Simulation summary

We ran rev-vdW-DF2 on Cd1 Cl1 Sb1 Si1 [P3m1] and found that its average volume per atom is 28.5 Å³ per atom.

We ran PET-MAD-S 1.6 (machine-learned potential) on Al1 B1 C2 Na2 [P-6m2] (at a pressure of 4 GPa) and found that its average volume per atom is 11.8 Å³ per atom.

When Ge2 Sb2 Se1 Te4 [Cm] is calculated with PBEsol, the average volume per atom is 28.9 Å³ per atom.

When Se3 Te1 Zr2 [P-3m1] is calculated with PBE+D3(BJ), the average volume per atom is 25.3 Å³ per atom.

We ran PBEsol on In1 Pt1 Sn1 [F-43m] and found that its average volume per atom is 21.9 Å³ per atom.

When Cu2GePBi [P4mm] is calculated with PET-MAD-S 1.6 (machine-learned potential), the average volume per atom is 19.9 Å³ per atom.

As measured, unstrained CuInSe2 (I-42d) has a volume of 24.24 Å³/atom (diffraction). We ran PET-MAD-S 1.6 (machine-learned potential) on chalcopyrite CuInSe2 [I-42d] (+4.5% uniaxial strain along [110]) and found that its average volume per atom is 24.9 Å³ per atom.

We ran PBEsol on Cr1 Mo3 N4 [C2/m] (ε_[0001] = +1%, uniaxial) and found that its average volume per atom is 9.4 Å³ per atom.

We ran PET-MAD-S 1.6 (machine-learned potential) on B2 F8 Li1 Na1 [Amm2] ((010) biaxial strain, ε = +0.5%) and found that its average volume per atom is 11.0 Å³ per atom.

When Ga6 K1 Na3 [I4mm] is calculated with LDA, the average volume per atom is 22.9 Å³ per atom.

We ran r2SCAN on C1 N2 Ta6 [P312] ((10-10) biaxial strain, ε = -1.6%) and found that its average volume per atom is 13.2 Å³ per atom.

When MgCu2-type SrAl2 is calculated with optB88-vdW, the average volume per atom is 23.8 Å³ per atom.

When Ba1 C2 Hf1 [R3m] is calculated with PBEsol, the average volume per atom is 21.1 Å³ per atom.

In the lab, AgY (Pm-3m) shows a volume of 23.52 Å³/atom (diffraction). We ran r2SCAN on B2 AgY and found that its average volume per atom is 23.9 Å³ per atom.

When Ag1 Co1 [P63/mmc] (FM ordering) is calculated with PBEsol, the average volume per atom is 13.8 Å³ per atom.

We ran rev-vdW-DF2 on Cl8 Hf1 Zr1 [P2] ((001) biaxial strain, ε = -1.5%) and found that its average volume per atom is 26.5 Å³ per atom.

In the lab, unstrained CdS (P63mc) shows a volume of 25.12 Å³/atom (diffraction). When wurtzite cadmium sulfide ((10-10) biaxial strain, ε = +2%) is calculated with LDA, the average volume per atom is 24.1 Å³ per atom.

When HfZr2N3 [C2/m] (-3% uniaxial strain along [001]) is calculated with PBEsol, the average volume per atom is 11.5 Å³ per atom.

When Ge1 Sn1 Te2 [P4/mmm] ((001) biaxial strain, ε = +3%) is calculated with r2SCAN, the average volume per atom is 31.3 Å³ per atom.

In experiments on unstrained SiO2 (P3121), the volume is 12.58 Å³/atom (diffraction). When α-quartz SiO2 [P3121] (+1.2% biaxial strain in the (0001) plane) is calculated with non-SCC DFTB (tight binding), the average volume per atom is 12.6 Å³ per atom.

When Hf7 N8 Zr1 [P-6m2] ((10-10) biaxial strain, ε = +2%) is calculated with PBEsol, the average volume per atom is 11.7 Å³ per atom.

We ran PET-OMat-S (machine-learned potential) on Hf3 O8 V1 [Amm2] and found that its average volume per atom is 10.9 Å³ per atom.

Experimentally, SnSe2 (P-3m1) has a volume of 25.73 Å³/atom (diffraction). We ran r2SCAN+D3(BJ) on 4H-tin diselenide [P63mc] and found that its average volume per atom is 26.3 Å³ per atom.

When Cu1 In1 K1 [F-43m] is calculated with SevenNet-0 (machine-learned potential), the average volume per atom is 29.7 Å³ per atom.